crystal, symmetry, case, theory, remark, result, measured
AsGa2N, Cm, -, GGA-PBEsol, -, lattice constant a 6.218 Å; lattice constant b 10.68 Å; lattice constant c 5.832 Å; density 5.872 g/cm³; mean distance to the nearest neighbour 2.085 Å; β of the conventional cell 90.08 °, -
wurtzite cadmium(II) selenide(11-20), P6_3mc, 6.4 Å slab, DFT-LDA, doubtful: it includes the strain energy of another functional's geometry, surface energy 0.42 J/m², -
O6Sr2TiZr(100), I4/m, 11.2 Å slab, PET-MAD-S 1.6+D3(BJ) (machine-learned potential), -, surface energy 1.43 J/m², -
Al4Ni3Pt(100), Cmmm, 5.8 Å slab, MACE-MPA-0 (machine-learned potential), -, surface energy 1.90 J/m², -
PbSi5Sn2, Pm, -, GGA-PBE, -, volume 26.5 Å³ per atom, -
θ-tantalum(III) nitride(11-20), -, 5.9 Å slab, SevenNet-l3i5 (machine-learned potential), -, surface energy 2.71 J/m², -
ordered Ga0.5Al0.5N(11-20), P3m1, 4.8 Å slab, GGA-PBE, -, surface energy 1.99 J/m², -
Al7GaTe4Se4, -, sheet, GGA-PBEsol, -, electron affinity 3.76 eV, -
rutile titanium(IV) oxide(110), -, 9.7 Å slab, PBEsol+U, -, electron affinity 5.61 eV, "TiO2 (rutile, P42/mnm): electron affinity = 3.9 eV (approximate)"
delta-WN, P-6m2, "neutral W vacancy, 36-atom cell, W-rich", WC, doubtful: it includes the strain energy of another functional's geometry, formation energy -2.42 eV, -
Al2GeO7Si(010), Cm, 3.9 Å slab, GGA-PBEsol, -, surface energy 2.20 J/m², -
ordered W0.5Mo0.5Te2, P-6m2, "neutral Mo vacancy defect (VMo), 24-atom host supercell", HSE, "doubtful: the step to a band edge, which was taken from another method's bands, may not hold here", calculated widest gap near the Fermi level 0.247 eV; calculated gap between filled and empty levels 0.247 eV, -
C15 Mo2Zr, Fd-3m, "neutral Zr vacancy defect (VZr), 24-site supercell, μ_Mo at the Mo-rich limit", PET-MAD-S 1.6 (machine-learned potential), -, formation energy 3.88 eV, -
CdCl2 (cadmium dichloride), -, "S on the Cl site (SCl) in a sheet, 1-in-24 replacement", GGA-PBEsol, -, net spin moment of the cell 1 μB; largest spin moment on one atom 0.517 μB, -
Zr2Ti2NbN5, C2/m, "(100) surface, 8.9 Å film", GGA-PBEsol, -, density of states within about 0.2 eV of the Fermi level 0.513 states/eV per atom, -
SnSb (tin antimonide), -, "slab cut parallel to the (001) plane, ≈9 Å thick, Sn → Ga substitution at the outermost Sn sites", GGA-PBEsol, -, density of states within about 0.2 eV of the Fermi level 0.569 states/eV per atom, -
BrCl9I2Li12, C2/m, -, LAK, doubtful: it includes the strain energy of another functional's geometry, energy of mixing from Li4Cl3Br and Li4Cl3I in the R-3m structure 0.901 meV/atom, -
In (indium metal), Fm-3m, "substitutional Ge impurity (GeIn), 1-in-27 replacement", PET-OMat-S (machine-learned potential), -, substitution energy 0.34 eV, -
dhcp cobalt metal, -, -, GGA-PBEsol, -, volume 10.3 Å³ per atom, Co (Fm-3m): volume = 11.17 Å³/atom (diffraction)
ILiO4, I4_1/a, "two-dimensional crystal, 2-layer stack", HSE06@PBE, -, ionization energy 9.66 eV, -
Al3PAsSb, P3m1, "Si substituting for Al (next to 3 As and 1 Sb), 8.33% Si", HSE, -, calculated widest gap near the Fermi level 0.457 eV; calculated gap between filled and empty levels 0.000 eV, -
YSc2Al3N6, P2/m, -, GGA-PBE, -, formation energy -1.28 eV per atom, -
zinc blende indium monoantimonide, -, "Hf on the In site (HfIn), 1-in-16 replacement", GGA-PBE, -, net spin moment of the cell 0.925 μB; largest spin moment on one atom 0.677 μB, -
Ba4Cd3O4Se4Zn, Pm, -, DFT-LDA, doubtful: it includes the strain energy of another functional's geometry, energy of mixing from BaZnOSe and BaCdOSe in the Pm structure 3.461 meV/atom, -
AlInPSb, Pmm2, "neutral P vacancy defect (VP), 32-atom host supercell", GGA-PBEsol, -, mean outward shift of the defect site's first shell of neighbours -0.314 Å; largest shift of a host atom 0.791 Å, -
GeSb2Te4 (GST-124), -, "neutral Te vacancy defect (VTe) (next to 3 Ge and 3 Sb) in a sheet, 28-atom host supercell", PBE0@PBE, doubtful, electron affinity 4.62 eV, -
Sb4Se3Te3, C2/m, "(010) surface, 8.3 Å film", GGA-PBEsol, -, surface energy 0.36 J/m², -
galena (lead sulphide), -, "(110) surface, 12.5 Å slab", GGA-PBE, -, calculated band gap 1.01 eV, bulk PbS (Fm-3m): band gap = 0.41 eV (direct)
SSe5Sn3, P31m, -, r²SCAN+rVV10, -, calculated band gap 1.02 eV, "SSe5Sn3 (alloy, P-3m1): optical gap = 1.41 eV (300 K, piezoreflectance)"
CrSiTe3 (chromium silicon tritelluride), R-3, -, rev-vdW-DF2, -, calculated widest gap near the Fermi level 0.403 eV; calculated gap between filled and empty levels 0.403 eV, "band gap = 0.4 eV (layered rhombohedral R-3, single crystal, 300 K, UV-visible absorption)"
BaNa2O4Sn, P-1, -, GGA-PBEsol, -, volume 15.5 Å³ per atom, -
AlAsInSb, P3m1, "neutral Al vacancy defect (VAl) (next to 4 As), 36-atom host supercell", PBE0, -, largest spin moment on one atom 0.221 μB, -